PBE run on Mg3ZnO4 (P2/m, #10), Cu replacing Zn (CuZn), site fraction 1/4 finished: calculated largest gap near EF = 1.364 eV, calculated E_LUMO − E_HOMO = 0.219 eV
PBEsol run on CsCl-type potassium chloride finished: calculated largest gap near EF = 4.946 eV, calculated E_LUMO − E_HOMO = 4.946 eV [lab value: KCl (Fm-3m): band gap = 8.7 eV]
PBE run on MgZn5O6 (P3m1, #156), neutral O monovacancy (VO) (site 1 of 6), supercell size: 36 atoms finished: calculated largest gap near EF = 1.187 eV, calculated E_LUMO − E_HOMO = 1.187 eV
r2SCAN run on calcite-type InBO3 (R-3c), Hg substituting for B, 1 in 8 finished: calculated largest gap near EF = 2.326 eV, calculated E_LUMO − E_HOMO = 0.000 eV [lab value: undoped InBO3 (R-3c): band gap = 5.4 eV (powder)]
PBEsol run on InAlO3 (R32), neutral O vacancy (next to 2 Al and 2 In), 40-atom cell finished: calculated largest gap near EF = 2.143 eV, calculated E_LUMO − E_HOMO = 2.143 eV
PBEsol run on vacancy-ordered double perovskite cesium hexachloroplumbate(IV) finished: calculated largest gap near EF = 3.676 eV, calculated E_LUMO − E_HOMO = 1.381 eV
PBEsol run on Hf2N2S (P63/mmc, #194), P replacing S (PS), site fraction 1/6 finished: calculated largest gap near EF = 0.751 eV, calculated E_LUMO − E_HOMO = 0.000 eV
PBE run on Ta2NbVO10 (Pm, #6), N replacing O (N_O) (site 2 of 10), 5% N substitution (remark: doubtful) finished: calculated largest gap near EF = 0.249 eV
HSE06 run on ScAlGa6O12 (P1, #1), neutral O monovacancy (VO) (site 11 of 12), supercell size: 40 atoms finished: calculated largest gap near EF = 2.949 eV, calculated E_LUMO − E_HOMO = 2.949 eV
HSE06 run on InGaSSe (P-6m2, #187), Cd replacing Ga (CdGa), site fraction 1/8 (remark: doubtful: the moment doesn't fit the electron count, so bands are partly filled on this k-mesh) finished: calculated largest gap near EF = 0.995 eV, calculated E_LUMO − E_HOMO = 0.000 eV, total magnetic moment per cell = 0.500 Bohr magnetons, largest single-site spin moment (m_max) = 0.080 Bohr magnetons
vdW-DF run on aluminum nitride (AlN) (R-3m, #166), neutral Al monovacancy (VAl), 32-atom simulation cell, +0.8% equibiaxial strain parallel to (111) (remark: doubtful: the moment doesn't fit the electron count, so bands are partly filled on this k-mesh) finished: calculated largest gap near EF = 4.359 eV, calculated E_LUMO − E_HOMO = 0.000 eV [lab value: undoped AlN (phase not stated): band gap = 6.2 eV (extrapolated to 0 K, Varshni fit)]
LDA run on Hf2Zr2SnS10 (P-3m1, #164), neutral Li in an interstitial position (Li_i), supercell size: 45 atoms (remark: doubtful) finished: calculated largest gap near EF = 0.318 eV
HSEsol run on GeBi3SbTe7 (P3m1, #156) finished: calculated largest gap near EF = 0.757 eV, calculated E_LUMO − E_HOMO = 0.757 eV
r2SCAN+D3(BJ) run on Hf3SSe5 (P3m1, #156), Br replacing Se (BrSe) (site 1 of 5), site fraction 1/20 finished: calculated largest gap near EF = 0.516 eV, calculated E_LUMO − E_HOMO = 0.000 eV
HSE06 run on BiSbTe3, neutral Sb-on-Te antisite (SbTe) (next to 4 Bi and 2 Sb) in a sheet, supercell size: 20 atoms (remark: doubtful) finished: calculated largest gap near EF = 0.817 eV, total magnetic moment per cell = 0.500 Bohr magnetons, largest single-site spin moment (m_max) = 0.084 Bohr magnetons
PBEsol run on MgCd3S2Se2 (P3m1, #156), Cu replacing Mg (CuMg), site fraction 1/4 (remark: doubtful: the moment doesn't fit the electron count, so bands are partly filled on this k-mesh) finished: calculated largest gap near EF = 0.804 eV, calculated E_LUMO − E_HOMO = 0.000 eV